r²SCAN+rVV10 gives RuCsAs [P4/nmm, No. 129] a heat of formation of -0.45 eV atom⁻¹.

r2SCAN predicts that V$_3$U$_2$P [P6$_3$/mmc, No. 194] has a volume per atom of 16.2 Å³ per atom.

PBE predicts that CuCoHf$_2$ [Fm$\bar{3}$m, No. 225] has a volume per atom of 16.4 Å³ per atom.

r2SCAN gives Pr$_4$K$_6$Te$_5$ [P$\bar{3}$m1, No. 164] a heat of formation of -1.13 eV atom⁻¹.

r2SCAN gives RbXeF$_7$ [Cm, No. 8] a theoretical density of 3.85 g cm⁻³ and an E$_{coh}$ of 2.04 eV atom⁻¹.

PBE predicts that Li2PdBi [F-43m] has a volume per atom of 17.8 Å³ per atom.

PBEsol+DMFT at 600 K with a fixed double counting predicts that SnNi$_8$ [I4/mmm, No. 139] (double counting: fixed, kelvin: 600) has a DMFT magnetic-ion character of the band-edge states (lesser of the two edge values, 0 if there is no gap or a broad band defines it) of 0.0 %.

r2SCAN predicts that FeLi$_4$O$_5$ [P$\bar{1}$, No. 2] has a magnetic moment per atom of 0.00 μB/atom.

HSE06 gives BaZnOS [Cmcm] a volume per atom of 19.6 Å³ per atom. Measurements on it find a volume of 19.47 Å³/atom (240 K, diffraction).

HSE06 predicts that silver antimony diselenide [R$\bar{3}$m, No. 166] has a calculated lowest direct bandgap of 0.93 eV.

HSE06 gives defect chalcopyrite cadmium indium telluride a calculated lowest direct bandgap of 1.66 eV. Measurements on it find a smallest direct gap of 1.25 eV (293 K, unpolarized, optical absorption).

PBE gives TcTl$_2$F$_6$ [P$\bar{3}$m1, No. 164] a PBE magnetic polarization μ_0M of 0.00 T.

r²SCAN+U gives cobaltous oxide [P1, No. 1] a heat of formation of -1.21 eV atom⁻¹. Experiment gives CoO (Fm-3m) a formation enthalpy of -56.9 kcal/mol (298 K).

r2SCAN predicts that CoReTa$_2$ [Fm$\bar{3}$m, No. 225] has a theoretical density of 16.25 g cm⁻³, an energy above the convex hull of competing phases of 41 meV per atom, an E$_{coh}$ of 7.36 eV atom⁻¹ and a N(E$_F$) of 0.33 per eV per atom.

PBE predicts that OsMo$_6$As [Pm$\bar{3}$, No. 200] has a theoretical density of 11.32 g cm⁻³, an energy above the convex hull of competing phases of 70 meV per atom, an E$_{coh}$ of 6.17 eV atom⁻¹ and a N(E$_F$) of 0.72 per eV per atom.

r2SCAN gives AgNO3 [P63/m] a theoretical density of 4.46 g cm⁻³, an energy above the convex hull of competing phases of 25 meV per atom and an E$_{coh}$ of 3.51 eV atom⁻¹. When AgNO3 (orthorhombic, Pbca) is measured, the density is 4.35 g/cm³.